Calculated properties

| compound | space group | case | method | remark | result | experiment |
|---|---|---|---|---|---|---|
| LuSeO3F | P21/m | H substituting for O (3-fold site), 1 in 12 | HISS | - | calculated widest DOS gap near the Fermi level E$_F$ 2.760 eV; calculated energy gap between occupied and unoccupied states 2.760 eV; total spin magnetic moment of the cell 1 μB | - |
| tetragonal O$_4$SnSr$_2$ | P4$_2$/ncm, #138 | point defect $\mathrm{Se_{Sn}}$, site fraction 1/4 | GGA-PBEsol | - | calculated widest DOS gap near the Fermi level E$_F$ 1.726 eV; calculated energy gap between occupied and unoccupied states 1.726 eV | undoped O4SnSr2 (Cmce): optical gap 4.6 eV (roughly, at an unstated temperature, by optical absorption) |
| hexagonal K$_6$MnTe$_4$ | P6$_3$mc, #186 | neutral point defect $\mathrm{V_{Te}}$ (8-fold site), supercell of 44 atoms | HSE | - | calculated widest DOS gap near the Fermi level E$_F$ 1.450 eV; calculated energy gap between occupied and unoccupied states 0.583 eV; total spin magnetic moment of the cell 20 μB; largest local spin magnetic moment μ$_{spin}$ 4.616 μB | - |
| Ga8TeSe5S2 | P3m1 | - | SCAN0 | - | calculated widest DOS gap near the Fermi level E$_F$ 2.143 eV; calculated energy gap between occupied and unoccupied states 2.143 eV | - |
| monoclinic Mg$_3$Se$_4$Te$_4$Zn$_5$ | Pm, #6 | neutral point defect $\mathrm{V_{Te}}$ (site 1 of 4), supercell of 32 atoms | HSE | - | calculated widest DOS gap near the Fermi level E$_F$ 1.850 eV; calculated energy gap between occupied and unoccupied states 1.850 eV | - |
| Ti2BrI5 | Amm2 | - | HSE06+D3(BJ) | - | calculated widest DOS gap near the Fermi level E$_F$ 1.598 eV; calculated energy gap between occupied and unoccupied states 1.598 eV; largest local spin magnetic moment μ$_{spin}$ 0.913 μB | - |
| PtS$_4$Se$_2$Sn$_2$ | - | 2D sheet | SCAN+rVV10 | - | calculated widest DOS gap near the Fermi level E$_F$ 1.447 eV; calculated energy gap between occupied and unoccupied states 1.447 eV | - |
| triclinic Cs$_2$Hg$_2$SnTe$_4$ | P$\bar{1}$, #2 | neutral point defect $\mathrm{V_{Hg}}$, supercell of 36 atoms | M06-SX | doubtful: a reported test of magnetic order or of stability may not show what is said of it | calculated widest DOS gap near the Fermi level E$_F$ 0.764 eV | - |
| In6AlP7 | R3m | Mg substituting for In (site 2 of 6), 1 in 18 | r2SCAN+rVV10 | - | calculated widest DOS gap near the Fermi level E$_F$ 1.218 eV; calculated energy gap between occupied and unoccupied states 0.000 eV | - |
| Br₄KRb₂Tl | P2/m | - | HSE | - | calculated widest DOS gap near the Fermi level E$_F$ 4.723 eV; calculated energy gap between occupied and unoccupied states 4.723 eV | - |
| monoclinic GeO$_8$Ti$_3$ | P2, #3 | neutral point defect $\mathrm{V_{Ti}}$ (site 1 of 3), supercell of 24 atoms | HISS | - | calculated widest DOS gap near the Fermi level E$_F$ 2.074 eV; calculated energy gap between occupied and unoccupied states 2.074 eV; total spin magnetic moment of the cell 4 μB; largest local spin magnetic moment μ$_{spin}$ 0.826 μB | - |
| titanite-type CaGe$_2$O$_5$ | C2/c, #15 | point defect $\mathrm{Ni_{Ge}}$ (6-fold site), site fraction 1/8 | r²SCAN | doubtful | calculated widest DOS gap near the Fermi level E$_F$ 1.836 eV | - |